Computed values

With PET-OMAD-S (machine-learned potential), we obtain for NbHf2CN2 in No. 156 a Hill-averaged shear modulus GH of 162.7 GPa, a VRH Young's modulus of 403.1 GPa, a C11 of 455.8 GPa, a C12 of 139.0 GPa, a C13 of 174.6 GPa and a C33 of 429.3 GPa.
Calculations on rock-salt strontium monosulfide in No. 225 with LAK yield a hole effective mass mh* harmonically averaged over directions of 0.607 m₀.
Calculations on Al2NP in No. 160 with PBE+D3(BJ) yield a cell volume per atom of 14.9 Å³/atom.
Calculations on dolomite MgCaC2O6 in No. 148 (under 12 GPa pressure) with DFT (r2SCAN) yield a calculated direct band gap of 6.221 eV.
Calculations on 2H-SnS2 in P-3m1 (+1% biaxial strain in the (0001) plane) with PBE+D3(BJ) yield a cell volume per atom of 22.8 Å³/atom.
With DFT (PBEsol), we obtain for BeLiSb in No. 129 a bulk elastic modulus of 43 GPa.
Calculations on PbSb2O6-type strontium metaantimonate with PET-OMAD-S (machine-learned potential) (remark: without LO-TO splitting) yield a highest phonon wavenumber at q = 0 (without LO–TO splitting) of 632 cm-1.
Calculations on CdCN2 in R-3m (at 10 GPa) with HSE06@PBE yield a calculated energy band gap of 3.51 eV.
Calculations on cooperite (platinous sulfide) (under 16 GPa pressure) with PBE+SOC yield a calculated direct band gap of 0.517 eV. When PtS (tetragonal, B17, P42/mmc) is measured, the band gap is 0.64 eV (polycrystal, thermal gap, p-type).
Calculations on Mo3W in No. 123 with DFT (r2SCAN) yield a ρ(300 K) of 6.4 uOhm cm.
With PET-OMat-S (machine-learned potential), we obtain for TiGe3 in No. 139 (keeping the TiGa3 lattice) (remark: without LO-TO splitting) a highest phonon wavenumber at q = 0 (without LO–TO splitting) of 236 cm-1.
With MACE-MPA-0 (machine-learned potential), we obtain for CuMo in No. 123 (remark: without LO-TO splitting) a highest phonon wavenumber at q = 0 (without LO–TO splitting) of 225 cm-1.
With PBE+rVV10L, we obtain for Ca3BN3 in No. 123 (biaxially strained by -2.4% in the (001) plane) a strain energy per atom of 10.19 meV atom⁻¹ and an average in-plane normal stress (+ tensile, − compressive) of -4.761 GPa.
Calculations on In3P2Sb in No. 119 with PET-OMAD-S (machine-learned potential) yield a bulk elastic modulus of 54 GPa.
With DFT (PBEsol), we obtain for SiGe in No. 164 a bulk elastic modulus of 81 GPa.
Calculations on TiSiC2 in No. 156 with DFT (r2SCAN) yield a hole effective mass mh* harmonically averaged over directions of 0.395 m₀.
Calculations on GaAlN2 in R3m (-0.8% biaxial strain in the (0001) plane) with rev-vdW-DF2 yield a calculated energy band gap of 2.68 eV.
With PET-MAD-S 1.6 (machine-learned potential), we obtain for GeSiC2 in No. 160 a cell volume per atom of 11.5 Å³/atom.
Calculations on Ti3CN in No. 160 with DFT (PBEsol) yield an enthalpy of formation of -1.24 eV per atom.
Calculations on Ta3W in No. 123 (keeping the WMo3 lattice) with DFT (PBE) yield a DOS near EF (about ±0.2 eV) of 0.890 states/eV per atom and an average Fermi velocity of 6.586 10⁵ m/s.
Calculations on K2HCl in No. 123 with PET-OMAD-S (machine-learned potential) yield a speed of sound (shear waves, polycrystal) of 2.420 km s⁻¹ and a Debye characteristic temperature from elastic data of 263.4 K.
With DFT (PBEsol), we obtain for F2Pb in No. 225 a density of 7.958 g/cm³, a mean nearest-neighbour distance of 2.552 angstrom, a cell length a of 5.893 angstrom and an average distance from the F site to its 4 nearest neighbors of 2.552 angstrom. As measured, F2Pb (Fm-3m) has a density of 7.77 g/cm³ (β, fluorite) and a = 5.939 Å (powder XRD).
With DFT-LDA, we obtain for Mo2Zr Laves phase (under 2.5 GPa pressure) a cell volume per atom of 17.3 Å³/atom. In the lab, Mo2Zr (Fd-3m) at ambient pressure shows a volume of 18.36 Å³/atom (diffraction).
Calculations on Ga2AgTi in No. 119 with DFT (PBEsol) yield a DOS near EF (about ±0.2 eV) of 0.686 states/eV per atom, an average Fermi velocity of 4.237 10⁵ m/s, a Hill-averaged shear modulus GH of 45.78 GPa, a VRH Young's modulus of 121.1 GPa, a C11 of 167.4 GPa and a C12 of 106.9 GPa.